Computed values

Task: estimate the B3LYP result for tetragonal Hg3SeTe2 (space group I-4m2) (at 4 GPa).
Answer: calculated VBM–CBM gap 0.3 eV

Task: estimate the r²SCAN result for monoclinic Ti-Ni-Cu compound TiNiCu2 (space group P2_1/m).
Answer: calculated VBM–CBM gap 0.0 eV

Q: What does SCAN give for KVS2 (space group R3m)?
A: The calculated VBM–CBM gap is 0.4 eV.

Task: estimate the r2SCAN+rVV10 result for Hf6NiPt (space group Pm-3).
Answer: calculated VBM–CBM gap 0.0 eV

Task: estimate the rev-vdW-DF2 result for rhombohedral La3InTe6 (lanthanum indium telluride) (space group R3m).
Answer: calculated VBM–CBM gap 0.4 eV

Q: What does CAM-B3LYP give for trigonal Sn2PtS3Se3 (space group P3m1) (at 4.5 GPa) (remark: doubtful: the step to a band edge, which was taken from another method's bands, may not hold here)?
A: The calculated VBM–CBM gap is 3.0 eV.

Task: estimate the PBEsol result for rhombohedral CsIO3 (space group R3m) (-1.6% biaxial strain in the (0001) plane) (remark: doubtful: two programs disagree under PBEsol).
Answer: calculated VBM–CBM gap 2.2 eV
In experiments on unstrained CsIO3 (R3m), the band gap is 4.2 eV (powder).

Q: What does PBEsol give for trigonal FrKCuAuTe2 (space group P3m1)?
A: The calculated VBM–CBM gap is 0.0 eV.

Task: estimate the SCAN result for rhombohedral ordered Cd0.8Zn0.2O (space group R3m) (at 4 GPa) (remark: doubtful: the gap is so narrow that the bands may be crossed or inverted).
Answer: calculated VBM–CBM gap 0.0 eV
Experiment gives Cd0.8Zn0.2O (alloy, Fm-3m) an optical gap of 2.52 eV (film, Optical gap).

Task: estimate the HSE06+D3 result for monoclinic C10H8 (space group P2_1/c) (at 1.5 GPa).
Answer: calculated VBM–CBM gap 3.8 eV
Measurements on C10H8 (P21/c) at ambient pressure find a band gap of 5.0 eV (lower end of the quoted range of measured gaps).

Task: estimate the HSE06+D3(BJ) result for monoclinic Br (space group C2/m).
Answer: calculated VBM–CBM gap 1.7 eV

Task: estimate the HSE06+D3 result for monoclinic SbS2 (space group C2/m).
Answer: calculated VBM–CBM gap 1.5 eV